Computed values

rhombohedral TiMoNH (space group R3m) by PET-OMat-S (machine-learned potential) → average volume per atom 9.3 A^3/atom
TiO₂-II (001) surface, film thickness 9.8 Å by DFT-HSE06 → valence band maximum below the vacuum level 7.99 eV; vs measured: TiO2 (P42/mnm): ionisation energy = 7.36 eV (single crystal, (001) face, photoelectron spectroscopy)
monoclinic Ag₂As₂S₃Te₂Se (space group Cm) by DFT-PBE → DOS near EF (about ±0.4 eV) 0.267 states/eV per atom
rhombohedral BiSbTe₃ (space group R3m) by PBE+D3(BJ) → average volume per atom 32.5 A^3/atom
trigonal AuInTe₂ (space group P3m1) by PET-OMat-S (machine-learned potential) → average volume per atom 34.8 A^3/atom
tetragonal AgO (101) surface (space group P4₂/mmc), film thickness 8.3 Å by SevenNet-l3i5 (machine-learned potential) → E_surf 0.36 J m-2
rhombohedral Li₂TaNbO₆ (space group R3), Hg-for-Li substitution (site 1 of 2), 1 out of 8 by LAK → net magnetic moment of the simulation cell (spin only) 0.990 μ_B, max. atomic spin moment ms 0.228 μ_B
trigonal Mo₄AlCP₂ (space group P3̄m1), neutral Mo vacancy (next to 3 P), 32-atom supercell by DFT-PBE → DOS near EF (about ±0.4 eV) 0.678 states/eV per atom